Simulation summary

MnFePdNi5 (Amm2) by MACE-MPA-0 (machine-learned potential) → E_form -0.1 eV/atom
tetragonal perovskite PbTiO3 by GW (G₀W₀@LDA) → calculated smallest direct gap 4.049 eV
Sr2CuO3 (Immm), biaxially strained by -2.4% in the (001) plane, cell otherwise fixed by PBE → nearest-neighbor distance averaged over all atoms 2.140 angstrom, minimum first-shell coordination distance d_min of Cu 1.941 angstrom, largest Cu–ligand distance in the first coordination shell 1.973 angstrom
ordered Ta0.5Nb0.5Sb (Imm2) by revPBE → V/N 22 Å³ per atom
CsCl-type AgZn by MS2 → V/N 15 Å³ per atom; vs lab value: volume 15.72 Å³/atom (diffraction)
MgZn2O3 (R3), P = 10 GPa by PBEsol → static k value 7
WSnMo2Te8 (P3m1) by LDA → calculated band-gap energy 0.0 eV
Si9C (Imm2), +6.75% shear strain between [001] and [010] by Tersoff (force field) → E_strain 20.37 meV/atom, shearing stress 5.449 GPa
Ni3TeO6 (R3) by PET-OMat-S (machine-learned potential) (remark: not the ground state) → V/N 11 Å³ per atom; vs lab value: volume 10.37 Å³/atom (292 K, diffraction)
Ba4Ti3O10 (Cmce), P = 6 GPa by r2SCAN → largest Ba–ligand distance in the first coordination shell 2.821 angstrom, relative change in volume ΔV/V0 -4.087 %
M-type LuTaO4 (C2/c), -1% biaxial strain in the (010) plane by PBE → calculated band-gap energy 4.0 eV
La3C2I (P-3m1) by PET-OMAD-S (machine-learned potential) (remark: without LO-TO splitting) → ω_max(Γ) 400 cm^-1
CaTeO4 (Cmcm) by PBEsol → calculated band-gap energy 2.2 eV
Ga2PAs (Pmn21), +2% biaxial strain in the (001) plane by HSE06@PBE → calculated smallest direct gap 1.598 eV; vs lab value: GaP0.5As0.5 (alloy, F-43m): smallest direct gap 2.04 eV (polycrystal, 1e+17 carriers per cm³, 300 K, electroreflectance)
delafossite ScAgO2 by PBEsol → average electron effective mass 0.58 m₀
Bi2O3 (R-3c) by SevenNet-0 (machine-learned potential) → lowest optical-branch frequency at the BZ center (negative for an imaginary mode) 68.80 cm^-1
SrSc2HfO6 (Pmc21) by PBEsol → E_form -3.4 eV/atom
rutile SnO2 (P42/mnm), +1% biaxial strain in the (001) plane by PBE → unit-cell edge length a 4.881 angstrom, c lattice constant 3.221 angstrom, volumetric mass density 6.523 g cm⁻³, nearest-neighbor distance averaged over all atoms 2.091 angstrom, minimum first-shell coordination distance d_min of Sn 2.091 angstrom, largest Sn–ligand distance in the first coordination shell 2.117 angstrom; vs lab value: unstrained SnO2 (rutile, P42/mnm): a = 4.74, c = 3.19 Å, density 6.85 g/cm³
orthorhombic SnSe (Pnma), biaxially strained by -2.4% in the (100) plane, cell otherwise fixed by LDA → E_strain 10.31 meV/atom, mean in-plane stress σ∥ (positive = tensile) -2.729 GPa
Li3Ba4Co2P6 (Cmcm) by PBE → unit-cell edge length a 4.318 angstrom, unit-cell parameter b 18.97 angstrom, c lattice constant 17.43 angstrom
Ag6InSi (P4/mmm), (001) biaxial strain, ε = +1% by r2SCAN → density of states N(E) averaged over approximately EF ± 0.2 eV 0.291 states/eV per atom, E_strain 0.539 meV/atom, mean in-plane stress σ∥ (positive = tensile) 0.730 GPa
zinc-blende SiC by MACE-MPA-0 (machine-learned potential) → energy per atom referenced to the Imm2 structure -645.7 meV/atom
Zr2Nb3C2N3 (R3m), P = 6 GPa by vdW-DF2 → density of states N(E) averaged over approximately EF ± 0.2 eV 0.370 states/eV per atom
CdZn5O6 (Cm), -1% [100] uniaxial strain by PBE → direction-averaged hole mass mh (harmonic mean) 0.309 m₀, E_strain 0.463 meV/atom, longitudinal stress in uniaxial tension (+) or compression (−) -1.008 GPa
CrFe2 (Fmmm) by PBEsol → net magnetic moment μ 0.0 μB per atom
SnSiGe (Cm), (100) biaxial strain, ε = +1.6% by PBE → largest Ge–ligand distance in the first coordination shell 2.701 angstrom, out-of-plane strain ε⊥ for the (100) orientation -0.696 %
Cd3Mg4S4Se3 (R3m), (11-20) biaxial strain, ε = +2.4% by PBEsol → unit-cell edge length a 4.188 angstrom, c lattice constant 72.47 angstrom, volumetric mass density 3.705 g cm⁻³, nearest-neighbor distance averaged over all atoms 2.519 angstrom, minimum first-shell coordination distance d_min of Se 2.561 angstrom, largest Se–ligand distance in the first coordination shell 2.663 angstrom
berndtite (SnS2) (P-3m1) by PET-MAD-S 1.6+D3(BJ) (machine-learned potential) → modulus of rigidity (Hill average) 22.77 GPa, E_VRH 57.37 GPa, elastic tensor component C11 131.5 GPa, elastic tensor component C12 44.29 GPa, elastic tensor component C13 12.86 GPa, elastic tensor component C33 36.39 GPa; vs lab value: C33 39 GPa (2H (also labelled 1T), trigonal berndtite, single crystal, 295 K, rho*v_L^2 from time-domain Brillouin scattering velocity)
FeSi-type RhSn, +0.5% [110] uniaxial strain by r2SCAN → volumetric mass density 10.70 g cm⁻³, nearest-neighbor distance averaged over all atoms 2.696 angstrom, minimum first-shell coordination distance d_min of Rh 2.694 angstrom, largest Rh–ligand distance in the first coordination shell 3.188 angstrom, mean transverse normal strain -0.162 %
Ge2Si (Imma), +2.25% shear strain between [001] and [100] by PBEsol (remark: doubtful: the gap is so narrow that the bands may be inverted) → average electron effective mass 0.18 m₀
IrPtNi2Si4 (Pm), -0.5% [001] uniaxial strain by PBEsol → density of states N(E) averaged over approximately EF ± 0.2 eV 0.265 states/eV per atom, E_strain 0.205 meV/atom, longitudinal stress in uniaxial tension (+) or compression (−) -0.956 GPa
TiRuO3 (R-3) by PBE → V/N 11 Å³ per atom